{"formula": "Mn4Cs2Se3S", "sg": "Amm2", "xc": "DFT-PBEsol", "remark": "not the ground state", "ρ_calc [g cm⁻³]": 6.162, "average nearest-neighbor distance ⟨dNN⟩ [Å]": 2.509, "lattice parameter a [Å]": 5.228, "cell parameter along the b axis [Å]": 5.229, "unit-cell parameter c [Å]": 14.88, "average of the 4 shortest interatomic distances from the Mn site [Å]": 2.330}
{"formula": "Ti3In", "sg": "P4/mmm", "xc": "DFT-r2SCAN", "ρ_calc [g cm⁻³]": 5.868, "average nearest-neighbor distance ⟨dNN⟩ [Å]": 2.900, "lattice parameter a [Å]": 2.910, "unit-cell parameter c [Å]": 8.638, "average of the 14 shortest interatomic distances from the Ti site [Å]": 3.106}
{"formula": "AuCuV6", "sg": "Pm-3", "xc": "DFT-r2SCAN", "ρ_calc [g cm⁻³]": 8.677, "average nearest-neighbor distance ⟨dNN⟩ [Å]": 2.407, "lattice parameter a [Å]": 4.767, "average of the 12 shortest interatomic distances from the Cu site [Å]": 2.651}
{"formula": "Ti3Ge2Si4", "sg": "C222", "xc": "DFT-r2SCAN", "ρ_calc [g cm⁻³]": 5.076, "average nearest-neighbor distance ⟨dNN⟩ [Å]": 2.572, "lattice parameter a [Å]": 4.774, "cell parameter along the b axis [Å]": 8.284, "unit-cell parameter c [Å]": 6.637, "average of the 10 shortest interatomic distances from the Ti site [Å]": 2.702}
{"formula": "Be3Cd3S2Se4", "sg": "P3m1", "xc": "DFT-r2SCAN", "ρ_calc [g cm⁻³]": 4.758, "average nearest-neighbor distance ⟨dNN⟩ [Å]": 2.310, "lattice parameter a [Å]": 3.886, "unit-cell parameter c [Å]": 19.86, "average of the 4 shortest interatomic distances from the Be site [Å]": 2.298}
{"formula": "Ta3CN2", "sg": "P-62m", "xc": "DFT-r2SCAN", "ρ_calc [g cm⁻³]": 14.70, "average nearest-neighbor distance ⟨dNN⟩ [Å]": 2.235, "lattice parameter a [Å]": 5.148, "unit-cell parameter c [Å]": 2.869, "average of the 6 shortest interatomic distances from the Ta site [Å]": 2.237}
{"formula": "TaSi4C5", "sg": "Cm", "xc": "DFT-PBEsol", "ρ_calc [g cm⁻³]": 5.363, "average nearest-neighbor distance ⟨dNN⟩ [Å]": 1.770, "lattice parameter a [Å]": 9.651, "cell parameter along the b axis [Å]": 2.915, "unit-cell parameter c [Å]": 8.296, "interaxial angle β in the conventional cell [deg]": 110.3}
{"formula": "zinc-blende BeS", "sg": "F-43m", "xc": "r2SCAN+D3(BJ)", "ρ_calc [g cm⁻³]": 2.396, "average nearest-neighbor distance ⟨dNN⟩ [Å]": 2.099, "lattice parameter a [Å]": 4.847, "closest interatomic contact involving beryllium [Å]": 2.099, "experiment": "density = 2.36 g/cm³ (ZnS type), a = 4.865 Å (sphalerite, 298 K)"}
{"formula": "Cs2B2ZrO6", "sg": "R-3m", "xc": "DFT-HSE06", "ρ_calc [g cm⁻³]": 4.290, "average nearest-neighbor distance ⟨dNN⟩ [Å]": 1.737, "lattice parameter a [Å]": 5.356, "unit-cell parameter c [Å]": 22.18, "average of the 9 shortest interatomic distances from the Cs site [Å]": 3.123}
{"formula": "MoV", "sg": "Cmm2", "xc": "DFT-r2SCAN", "ρ_calc [g cm⁻³]": 8.462, "average nearest-neighbor distance ⟨dNN⟩ [Å]": 2.585, "lattice parameter a [Å]": 3.078, "cell parameter along the b axis [Å]": 4.420, "unit-cell parameter c [Å]": 12.71, "mean distance between the V site and its first-shell neighbors [Å]": 2.772}
{"formula": "P2Te3", "sg": "C2/m", "xc": "r2SCAN+D3(BJ)", "ρ_calc [g cm⁻³]": 5.379, "average nearest-neighbor distance ⟨dNN⟩ [Å]": 2.566, "lattice parameter a [Å]": 14.49, "cell parameter along the b axis [Å]": 3.863, "unit-cell parameter c [Å]": 9.817, "interaxial angle β in the conventional cell [deg]": 91.94}
{"formula": "TiSc2N", "sg": "Immm", "xc": "DFT-r2SCAN", "ρ_calc [g cm⁻³]": 3.710, "average nearest-neighbor distance ⟨dNN⟩ [Å]": 2.130, "lattice parameter a [Å]": 3.273, "cell parameter along the b axis [Å]": 4.075, "unit-cell parameter c [Å]": 10.19, "average of the 2 shortest interatomic distances from the Ti site [Å]": 2.038}
{"formula": "Ta2SnS4Se2", "sg": "C2/m", "xc": "r2SCAN+D3(BJ)", "ρ_calc [g cm⁻³]": 6.514, "average nearest-neighbor distance ⟨dNN⟩ [Å]": 2.535, "lattice parameter a [Å]": 12.18, "cell parameter along the b axis [Å]": 3.259, "unit-cell parameter c [Å]": 10.39, "interaxial angle β in the conventional cell [deg]": 108.6}
{"formula": "ZnScLa2", "sg": "P4mm", "xc": "DFT-PBEsol", "ρ_calc [g cm⁻³]": 6.213, "average nearest-neighbor distance ⟨dNN⟩ [Å]": 3.081, "lattice parameter a [Å]": 3.535, "unit-cell parameter c [Å]": 8.301, "average of the 4 shortest interatomic distances from the Zn site [Å]": 2.840}
{"formula": "orthorhombic Bi2Se3", "xc": "r2SCAN+D3(BJ)", "ρ_calc [g cm⁻³]": 7.653, "average nearest-neighbor distance ⟨dNN⟩ [Å]": 2.776, "lattice parameter a [Å]": 11.97, "cell parameter along the b axis [Å]": 4.118, "unit-cell parameter c [Å]": 11.53, "average nearest-neighbor distance around Bi (CN = 3) [Å]": 2.809, "experiment": "a = 11.83, b = 4.09, c = 11.62 Å (diffraction, on the paper's own axes); Bi2Se3 (tetradymite, R-3m): density = 7.51 g/cm³"}
{"formula": "irarsite (IrAsS)", "sg": "P213", "xc": "DFT-r2SCAN", "ρ_calc [g cm⁻³]": 10.13, "average nearest-neighbor distance ⟨dNN⟩ [Å]": 2.348, "lattice parameter a [Å]": 5.811, "average of the 4 shortest interatomic distances from the As site [Å]": 2.409, "experiment": "IrAsS (pyrite-type derivative): density = 10.23 g/cm³ (298 K, X-ray density)"}